DFT results

When NiAs-type molybdenum mononitride is calculated with PBE, the density of states within about 0.2 eV of the Fermi energy is 0.484 states/eV per atom and the average electron speed at the Fermi level is 6.759 10⁵ m/s.
When PtHf3Si4 [Pm] is calculated with r²SCAN, the density of states within about 0.2 eV of the Fermi energy is 0.307 states/eV per atom.
We ran WC on SnInTe2 [P4/mmm] ((001) in-plane biaxial strain of +1%, no out-of-plane cell relaxation) and found that its density of states within about 0.2 eV of the Fermi energy is 0.433 states/eV per atom and its average electron speed at the Fermi level is 5.837 10⁵ m/s.
When HgCd2S3 [Imm2] (-1.5% biaxial strain parallel to (001)) is calculated with HSE06@PBE, the calculated Eg^dir is 1.433 eV.
We ran PBEsol on ordered CsPbCl1.5Br1.5 [P-4m2] and found that its effective mass of electrons is 0.25 m_e.
When BPS4 [I222] (+3.6% biaxial strain in the (001) plane) is calculated with HSE06@PBE, the calculated Eg^dir is 3.251 eV. As measured, unstrained BPS4 (alloy, Ibam) has a band gap of 3.3 eV (UV-vis-NIR spectroscopy).
When Sc2O2Te [I4/mmm] is calculated with SevenNet-0 (machine-learned potential), the V/N is 16.6 Å³/atom.
We ran PBEsol on CdGePAs [R3m] ([0001] axis strained uniaxially by -1%) and found that its V/N is 24.0 Å³/atom.
When Cd2SnGeO6 [R3] is calculated with PBE+D3+SOC, the directional harmonic mean hole mass ⟨1/mh*⟩⁻¹ is 2.064 m_e.
When ordered Pt2Ge0.5Si0.5 [C2/m] is calculated with PBEsol, the density of states within about 0.2 eV of the Fermi energy is 0.250 states/eV per atom.
When TiZrO4 [R-3m] (at 20 GPa) is calculated with LDA, the calculated Eg^dir is 1.865 eV. In the lab, TiZrO4 (alloy, Pbcn) at ambient pressure shows a band gap of 3.65 eV (diffuse reflectance at room temperature).
When NbCrCN [P3m1] is calculated with PBE, the density of states within about 0.2 eV of the Fermi energy is 0.232 states/eV per atom and the average electron speed at the Fermi level is 2.580 10⁵ m/s.